Simulation summary

crystal, symmetry, system, functional, remark, result, measured
HfSi5C3Ge3, P3m1, -, PBE, -, average volume per atom 15.3 A^3/atom, -
ordered Al0.75In0.25P, P-43m, (001) in-plane biaxial strain of +0.5%, GFN1-xTB (tight binding), -, average volume per atom 22.7 A^3/atom, -
rutile SnO2, P42/mnm, -, HSE06@PBE, -, calculated band-gap energy 2.75 eV, band gap = 3.6 eV (0 K)
PbSi5C6, P3m1, (10-10) in-plane biaxial strain of +0.8%, PBEsol, -, strain energy E_s 1.926 meV per atom; ⟨σ_∥⟩ (tension positive) 3.600 GPa, -
ordered Hg0.5Cd0.5Te, P63mc, with the lattice vectors of HgZnTe2, r2SCAN+rVV10, -, calculated lowest direct bandgap 0.305 eV, -
copper tantalum vanadium selenide Cu6TaVSe8, P-4m2, (001) in-plane biaxial strain of -2%, PBEsol, -, unit-cell parameter a 7.704 Å; cell parameter along the c axis 5.613 Å; crystallographic density D_x 6.206 g/cm³; mean NN distance 2.380 Å; shortest bond length from Cu to its first coordination sphere 2.358 Å; distance from Cu to its farthest first-shell neighbor 2.415 Å, -
ZrNb4C2N3, R-3m, at 5 GPa, PET-OMat-S (machine-learned potential), -, average volume per atom 11.3 A^3/atom, -
Th2BiN2, I4/mmm, at 2 GPa, PET-OMat-S (machine-learned potential), -, lowest zone-center optical phonon frequency (negative if imaginary) 54.66 1/cm, -
intermetallic MgMo4Al, C2/m, (001) in-plane biaxial strain of -2.4%, PBE+SOC, -, calculated band-gap energy 0.00 eV, -
Cu2CoSnS4, Fmm2, -, WC, -, total magnetic moment per atom 0.00 μB/atom, -
hexagonal MnNiGe, P63/mmc, +3% uniaxial strain along [1-100], RPBE, -, average DOS within approximately ±0.2 eV of the Fermi level 0.721 states/eV per atom; spin polarization P close to the Fermi level -23.63 %; highest spin magnetic moment among all atomic sites 3.038 Bohr magnetons; strain energy E_s 5.904 meV per atom; stress along the uniaxial loading direction (positive for tension) 4.657 GPa, -
yttrium gallium nitride YGaN2, P3m1, -, SevenNet-l3i5 (machine-learned potential), -, heat of formation -0.83 eV per atom, -
Ta2NbAsO10, Amm2, +1.5% biaxial strain in the (001) plane, optB88-vdW, -, calculated lowest direct bandgap 2.906 eV, -
nickel silicide NiSi, Pmmn, at 8 GPa, GFN1-xTB (tight binding), doubtful: it relaxed to a cell whose proportions differ from the given one's by over 8%; without LO-TO splitting, top zone-centre optical mode 355 1/cm, "NiSi (Pnma): highest zone-centre phonon = 398 cm⁻¹ (film, Raman scattering at room temperature)"
copper indium scandium oxide Cu2InScO4, C2/m, -, AM05+U, -, m_e* 0.45 m₀, -
Mg2CdZn2S5, R3m, -, PBEsol, -, m_e* 0.18 m₀, -
rock-salt RbCl, Fm-3m, at 4.5 GPa, GW (G0W0 from LDA), -, calculated lowest direct bandgap 8.202 eV, "RbCl (NaCl type, Fm-3m) at ambient pressure: band gap = 8.2 eV"
wurtzite CuI, -, -, r2SCAN, -, calculated band-gap energy 1.67 eV, CuI (F-43m): band gap = 2.95 eV (298 K)
ordered Sc0.5In0.5N, R-3m, -, PET-MAD-S 1.6 (machine-learned potential), -, heat of formation -1.08 eV per atom, -
CdO, F-43m, +0.75% biaxial strain in the (001) plane, LDA, without LO-TO splitting, top zone-centre optical mode 358 1/cm, "unstrained CdO (rocksalt, Fm-3m): highest zone-centre phonon = 262 cm⁻¹ (infrared measurements)"
W5GeSi2, Ima2, -, PBEsol, -, heat of formation -0.11 eV per atom, -
Sc2Ge2Se5, P-3m1, -, LDA, -, lowest zone-center optical phonon frequency (negative if imaginary) 43.29 1/cm, -
In9Ga3Se6TeS5, P31m, (0001) in-plane biaxial strain of -3%, PBE+D3(BJ), -, m_e* 0.14 m₀, -
NbSi, Cmmm, -, optB88-vdW, without LO-TO splitting, top zone-centre optical mode 383 1/cm, -
Cu2CdSnO4, P-3m1, +1.5% biaxial strain in the (0001) plane, HSE06, -, highest spin magnetic moment among all atomic sites 0.218 Bohr magnetons, -
alpha-cristobalite SiO2, P41212, -, Vashishta (force field), -, average volume per atom 13.5 A^3/atom, "volume = 14.40 Å³/atom (338 K, diffraction)"
rutile (TiO2), -, at 3 GPa, PBE, -, calculated lowest direct bandgap 1.829 eV, "TiO2 (rutile, P42/mnm) at ambient pressure: smallest direct gap = 3.2 eV"
bct Sn, I4/mmm, -, PBE, -, average volume per atom 27.7 A^3/atom, volume = 29.51 Å³/atom (diffraction)
ordered Mg0.5Zn0.5O, P3m1, "P3m1 configuration, 12% heteroatomic pairs", PBEsol, -, crystallographic density D_x 4.258 g/cm³; mean NN distance 1.973 Å; unit-cell parameter a 3.263 Å; cell parameter along the c axis 20.59 Å, -
cobalt nickel silicide CoNi4Si10, R-3m, -1.5% uniaxial strain parallel to [0001], LDA, -, average volume per atom 12.6 A^3/atom, -
KEuHfNbO6, P42/mmc, -, PBEsol, -, highest spin magnetic moment among all atomic sites 6.721 Bohr magnetons; total-energy difference E − E(ordered F-43m) 5.628 meV per atom, -
potassium silver chromium oxide K3AgCr2O8, P-3m1, [0001]–[1-100] shear strain: +1.12%, PBE, doubtful: the cell may not be fully relaxed, calculated lowest direct bandgap 2.279 eV, -